DFT results

HSE06+D3 run on C4H12Si (#62), P = 2 GPa finished: cell length a = 12.23 Å, lattice parameter b = 7.457 Å, lattice parameter c = 5.904 Å, density ρ = 1.088 g/cc, ⟨dNN⟩ = 1.135 Å, min. C–1NN distance = 1.088 Å [experimental value: C4H12Si (Pnma): a = 13.131, b = 8.198, c = 6.329 Å (single crystal, 100 K, single-crystal X-ray diffraction, on the paper's own axes)]
SCAN run on cadmium oxide (CdO) (#225), -4.5% uniaxial deformation along [001], cell otherwise fixed finished: density of states within about 0.2 eV of the Fermi energy = 0.040 states/eV per atom, strain-induced change in total energy = 23.21 meV/atom, longitudinal stress in uniaxial tension (+) or compression (−) = -13.15 GPa
SevenNet-l3i5 (machine-learned potential) run on CrWSi4C6 (#156), +0.8% isotropic strain within the (0001) plane finished: strain-induced change in total energy = 1.614 meV/atom, mean in-plane stress σ∥ (positive = tensile) = 2.918 GPa
DFT (r2SCAN) run on TaCsN2O8 (#12) finished: strong-absorption onset (α = 10 μm⁻¹) = 3.745 eV, reflectance (589 nm) = 11.68 %, n at 589 nm = 2.039, optical extinction coefficient at a wavelength of 589 nm = 0.001, n at 193 nm = 1.770, optical extinction coefficient at a wavelength of 193 nm = 0.508